| compound | space group | system | theory | remark | result | experimental value |
|---|---|---|---|---|---|---|
| hexagonal ordered Ru$_2$Si$_{0.5}$Ge$_{0.5}$ | P-6m2 | - | PET-OMat-S (machine-learned potential) | - | average volume per atom 13.8 Å³ per atom | - |
| cubic Ba$_2$TiSnO$_6$ | Fm-3m | - | LDA | - | formation enthalpy -3.04 eV per atom | - |
| monoclinic Sn$_3$Si$_4$C$_5$Ge$_2$ | Cm | - | PBEsol | - | formation enthalpy 0.37 eV per atom | - |
| trigonal ScTiN$_2$ | P-3m1 | - | PW91 | doubtful: it includes the strain energy of another functional's geometry | total energy with respect to the P3m1-ordered phase 12.23 meV per atom | - |
| cubic CoFe | Pm-3m | - | PBEsol | - | average volume per atom 10.9 Å³ per atom | volume 11.66 Å³/atom (diffraction) |
| antifluorite Mg$_2$Pb | - | at 4 GPa | r2SCAN | - | average volume per atom 24.4 Å³ per atom | Mg2Pb (Fm-3m) at ambient pressure: volume 26.38 Å³/atom (293 K, diffraction) |
| cubic CsSnBr3 | Pm-3m | - | PBE+D3(BJ) | without LO-TO splitting | top zone-centre optical mode 52 cm-1 | - |
| rhombohedral Sc$_3$BiO$_6$ | R3 | +1.5% uniaxial strain along [0001] | PBEsol | - | strain-induced change in total energy 1.156 meV per atom; tension-positive uniaxial stress 2.220 GPa | - |
| L10 MnPd | - | - | PBE | - | average volume per atom 14.8 Å³ per atom | volume 14.84 Å³/atom (diffraction) |
| tetragonal MgSr$_2$TeO$_6$ | P4/mmm | P4/mmm order with 67% unlike pairs | r2SCAN | - | total energy with respect to the Fm-3m-ordered phase 139.0 meV per atom | - |
| tetragonal Mn$_5$B$_2$Si | I4/mcm | - | PBEsol | - | density of electronic states g(E) within roughly 0.4 eV on either side of the Fermi level 0.902 states/eV per atom; spin polarisation in the vicinity of the Fermi level 18.67 %; largest local magnetic moment (spin contribution) 1.365 μB | - |
| orthorhombic FeTeSe | Pmn2$_1$ | +0.75% uniaxial strain along [010] | PBE | - | average volume per atom 19.6 Å³ per atom | - |
| AlBP2 | C2/m | +1% uniaxial strain along [010] | LDA | - | density of electronic states g(E) within roughly 0.4 eV on either side of the Fermi level 0.085 states/eV per atom | - |
| monoclinic Ti$_2$Ni$_2$GeSi$_3$ | Pm | - | LDA | - | formation enthalpy -0.44 eV per atom | - |
| 2H-WSe$_2$ | - | +1% uniaxial strain along [1-100] | GFN1-xTB (tight binding) | - | calculated electronic band gap 1.35 eV | WSe2 (P63/mmc): band gap 1.2 eV (n-type) |
| monoclinic GaAlO$_3$ | Cm | - | HSE06@PBE | - | calculated direct gap E$_g$,dir 5.115 eV | GaAlO3 (alloy, R-3c): band gap 6.45 eV (film, XPS energy-loss onset) |